HSE06+D3 gives C2H8FN4O4P (Cc) (-1.6% uniaxial strain along [001]) a cell volume per atom of 9.1 Å^3/atom. Measurements on unstrained C2H8FN4O4P (Cc) find a volume of 9.40 Å³/atom (120 K, diffraction). Stillinger-Weber (force field) gives Hg$_2$ZnSeTe$_2$ (P3m1) a cell volume per atom of 29.6 Å^3/atom. DFT-PBEsol predicts that BaCa$_5$Ir$_2$O$_{12}$ (P1) has a cell volume per atom of 14.4 Å^3/atom. HISS gives NiWS$_4$ (P2/c) a cell volume per atom of 16.0 Å^3/atom. DFT (r2SCAN) predicts that BiTiF$_6$ (R$\bar{3}$) has a cell volume per atom of 15.5 Å^3/atom. rev-vdW-DF2 predicts that Se$_2$S (P2$_1$) (remark: doubtful: it relaxed to a cell whose proportions differ from the given one's by over 8%) has a cell volume per atom of 25.7 Å^3/atom. DFT-PBEsol predicts that Fe$_6$SiGe (P4/mmm) (NSP calculation) has a cell volume per atom of 10.5 Å^3/atom. GAM predicts that Mg$_3$AsCl$_3$ (Pm) has a cell volume per atom of 29.9 Å^3/atom. rev-vdW-DF2 gives W2Mo2SSe7 (P3m1) a cell volume per atom of 20.2 Å^3/atom. r2SCAN+rVV10 gives TiRu2Al5 (Pmmm) a cell volume per atom of 14.2 Å^3/atom. DFT (r2SCAN) gives Sc$_4$CP$_2$ (I4/mmm) a cell volume per atom of 17.8 Å^3/atom. PET-OMat-S (machine-learned potential) predicts that La$_8$W$_2$Te$_4$SeS (C2/m) has a cell volume per atom of 31.8 Å^3/atom.